With PBE, we obtain for BiVO3 [P4mm] a total magnetic moment per atom of 0.4 μB/atom.

With PET-OMat-S+D3(BJ) (machine-learned potential), we obtain for Cd2BaPAs [P4mm] an elastic constant C11 of 79.89 GPa, an elastic constant C12 of 16.04 GPa, an elastic constant C13 of 28.51 GPa, an elastic constant C33 of 63.15 GPa and an elastic constant C44 of -10.36 GPa.

Calculations on ordered ZnS0.6Se0.4 [I-4m2] with LDA (remark: doubtful: it includes the strain energy of another functional's geometry) yield a formation energy from the elements of -0.8 eV per atom.

With r2SCAN+rVV10, we obtain for Ga2ScLaO6 [I-42m] an electron effective mass of 1.49 m₀.

Calculations on ordered Sc0.6Al0.4N [I4/mmm] with LDA (remark: doubtful: the gap is so narrow that the bands may be crossed or inverted) yield a calculated energy band gap of 0.1 eV.

Calculations on NbMnSe4 [P-6m2] with PBE yield a DOS near E_F (about ±0.2 eV) of 0.684 states/eV per atom, a spin polarization P close to the Fermi level of -6.48 % and a max. atomic spin moment m_s of 3.300 μ_B.

With r2SCAN, we obtain for high-temperature clinopyroxene CrLiSi2O6 (AFM, alternating (001) planes) a total magnetic moment per atom of 0.0 μB/atom.

With r2SCAN, we obtain for VTiSi2 [Pmm2] a DOS near E_F (about ±0.2 eV) of 0.545 states/eV per atom and a mean Fermi speed of 4.874 10⁵ m/s.

With MACE-MPA-0 (machine-learned potential), we obtain for YScN2 [P4/mmm] a Voigt–Reuss–Hill shear modulus of 142.6 GPa, an E_Hill of 339.8 GPa, an elastic constant C11 of 374.9 GPa, an elastic constant C12 of 79.05 GPa, an elastic constant C13 of 94.12 GPa and an elastic constant C33 of 368.6 GPa.

With MACE-MPA-0 (machine-learned potential), we obtain for SnZn2Ag [F-43m] a formation energy from the elements of 0.1 eV per atom.

With WC, we obtain for InGaPAs [R3m] (remark: doubtful: the gap is so narrow that the bands may be crossed or inverted) a calculated direct gap E_g,dir of 0.055 eV.

Calculations on ordered CuIn0.75Ga0.25O2 [P2/m] (at 12 GPa) with r2SCAN0 yield a calculated direct gap E_g,dir of 3.201 eV.

With PET-OMAD-S+D3(BJ) (machine-learned potential), we obtain for InSbSe2Te [R3m] a bulk modulus of 53 GPa.

With PET-MAD-S 1.6 (machine-learned potential), we obtain for Al2Nb3Ti3C4 [P3m1] a softest optical mode frequency at q = 0 (negative if unstable) of 76.76 cm^-1.

Calculations on Ga5AlN6 [Cm] (+1.6% biaxial strain in the (001) plane, other dimensions held) with PBEsol yield a total energy per atom referenced to zero strain of 7.573 meV atom⁻¹ and an average in-plane stress (tensile positive) of 6.728 GPa.

Calculations on D022 NbAl3 [I4/mmm] (+3.6% uniaxial strain along [001]) with PBEsol yield an average volume per atom of 16 Å³/atom.

Calculations on SnGeS2 [R3m] with rev-vdW-DF2 yield an electron effective mass of 0.21 m₀.

Calculations on AgMo2KC2 [P-6m2] with PBE yield a DOS near E_F (about ±0.2 eV) of 0.633 states/eV per atom.

With PBE, we obtain for Ga3B3N5As [Cm] an electron effective mass of 0.41 m₀.

With PBE, we obtain for T2-V5B2Si (uniaxial [110] strain of +1%) a DOS near E_F (about ±0.4 eV) of 0.460 states/eV per atom, a total energy per atom referenced to zero strain of 1.389 meV atom⁻¹ and a tension-positive uniaxial stress of 3.904 GPa.

With PBE0@PBE, we obtain for Al2GaN3 [P3m1] ((0001) biaxial strain, ε = +1%) a calculated energy band gap of 4.7 eV. Experiment gives Al2GaN3 (alloy, P63mc) a band gap of 4.87 eV (film, optical transmittance and reflectance).

With PBE, we obtain for tantalum pentoxide [Pmm2] an average volume per atom of 12 Å³/atom. Measurements on Ta2O5 (Pmmm) find a volume of 12.73 Å³/atom (diffraction).

Calculations on CoCdO2 [Pmc21] with PBE yield a total magnetic moment per atom of 0.8 μB/atom.

With PET-OMAD-S (machine-learned potential), we obtain for bismuth oxyselenide [I4/mmm] ((110) biaxial strain, ε = +3.6%) a softest optical mode frequency at q = 0 (negative if unstable) of -38.77 cm^-1.